First-principles data

compound & space group & case & functional & remark & result & experiment \\
\hline
MnCo & P$\bar{6}$m2, No. 187 & - & DFT (PBEsol) & - & cell length a 2.437 Å; c-axis lattice parameter 3.899 Å; density 9.428 g/cm^3; average distance from each atom to its closest neighbor 2.404 Å; shortest interatomic distance d$_{min}$ 2.404 Å & - \\
HfNbC$_2$ & - & (11$\bar{2}$0) slab, ~8 Å thick ({110} of the parent cubic lattice), outermost Nb replaced by W & DFT (PBEsol) & - & D(E) averaged from about 0.2 eV below to about 0.2 eV above E$_F$ 0.343 states/eV per atom & - \\
MgZnO$_2$ & P$\bar{4}$m2, No. 115 & - & MACE-MPA-0 (machine-learned potential) & - & Hill-averaged shear modulus G$_H$ 43.73 GPa; VRH Young's modulus 117.0 GPa; C$_{11}$ 206.8 GPa; C$_{12}$ 60.47 GPa; C$_{13}$ 105.4 GPa; C$_{33}$ 131.3 GPa & - \\
Ba2GeSi & Amm2 & - & WC & - & D(E) averaged from about 0.2 eV below to about 0.2 eV above E$_F$ 0.342 states/eV per atom & - \\
alpha-cristobalite silicon dioxide(0 0 1) surface & - & thickness t = 7.1 Å & HSE06@PBE & - & theoretical bandgap 5.43 eV & bulk SiO2 (α-quartz, P3121): band gap = 8.9 eV \\
MnP-type nickel monosilicide(0 0 1) surface & - & thickness t = 8.4 Å & DFT (PBE) & - & average distance from each atom to its closest neighbor 2.283 Å; slab thickness between the outermost nuclei 7.183 Å; shortest interatomic distance d$_{min}$ 2.262 Å & - \\
ε-iron monosilicide(0 0 1) surface & P2$_1$3, No. 198 & thickness t = 8.8 Å & DFT (r2SCAN) & - & vacuum work function 4.41 eV & - \\
vanadium disilicide & - & (001) slab, with a thickness of about 10 Å & SCAN & - & vacuum work function 4.21 eV & - \\
ZrNb$_2$CN$_2$(0 1 0) surface & Immm, No. 71 & thickness t = 9.0 Å & DFT (PBEsol) & doubtful: the k-mesh, or the interpolation on it, may be too coarse & vacuum work function 2.93 eV & - \\
CuCrF4 & Cmmm & (100) surface, 13.5 Å film & DFT (PBE) & - & average distance from each atom to its closest neighbor 1.969 Å; slab thickness between the outermost nuclei 12.72 Å; shortest interatomic distance d$_{min}$ 1.907 Å & - \\
Zn$_2$STe(11$\bar{2}$0) surface & R3m, No. 160 & thickness t = 8.2 Å & PBE+D3 & - & theoretical bandgap 2.13 eV & bulk ZnS0.5Te0.5 (alloy): band gap = 2.36 eV \\
β-zirconium diiodide & - & two-dimensional structure, 2 layers thick & DFT-LDA & - & theoretical E$_g$^dir 0.401 eV & bulk ZrI2 (β (WTe2 type), Pmn21): band gap = 0.1 eV (approximate, electrical) \\
ditungsten boride(1 0 1) surface & I4/mcm, No. 140 & thickness t = 3.6 Å & DFT (PBEsol) & - & vacuum work function 4.16 eV & - \\
NiAgIn$_3$(11$\bar{2}$0) surface & P3m1, No. 156 & thickness t = 7.0 Å & DFT (PBEsol) & - & D(E) averaged from about 0.2 eV below to about 0.2 eV above E$_F$ 0.482 states/eV per atom & - \\
GaAlAsSb & Pmm2, No. 25 & - & PET-OMAD-S (machine-learned potential) & - & B$_0$ 56 GPa & - \\
RuGe2 & Fm-3m & (111) surface, 13.5 Å film & DFT (PBEsol) & - & vacuum work function 4.68 eV & - \\
MgCdSe$_2$(11$\bar{2}$0) surface & R3m, No. 160 & thickness t = 6.4 Å & DFT (PBEsol) & - & γ$_{surf}$ 0.45 J/m² & - \\
CsCl-type FeCo(1 1 0) surface & - & thickness t = 8.0 Å & DFT (PBE) & - & D(E) averaged from about 0.2 eV below to about 0.2 eV above E$_F$ 0.638 states/eV per atom; spin polarisation near the Fermi level -60.85 %; highest spin moment of any atom 2.916 Bohr magnetons & - \\
TaWO4 & Cmmm & (100) surface, 10.5 Å film & DFT (PBE) & - & γ$_{surf}$ 1.34 J/m² & - \\
Au$_2$PbP$_2$ & Cmcm, No. 63 & - & DFT-LDA & - & D(E) averaged from about 0.2 eV below to about 0.2 eV above E$_F$ 0.314 states/eV per atom & - \\
Fe$_2$SnSi & P$\bar{6}$m2, No. 187 & - & WC & - & net magnetic moment μ 0.54 Bohr magnetons per atom & - \\
ilmenite cadmium titanium oxide & - & - & DFT (PBEsol) & - & static dielectric constant 21.6 & static permittivity = 27 (powder, in the basal plane, infrared reflectance) \\
perovskite lanthanum indate(1 0 0) surface & - & thickness t = 11.9 Å & DFT (PBEsol) & - & electron affinity (EA) 3.54 eV & - \\
InGaNSb & P3m1, No. 156 & - & PET-OMat-S (machine-learned potential) & - & Hill-averaged shear modulus G$_H$ 18.08 GPa; VRH Young's modulus 49.53 GPa; C$_{11}$ 90.54 GPa; C$_{12}$ 57.13 GPa; C$_{13}$ 39.77 GPa; C$_{33}$ 116.3 GPa & - \\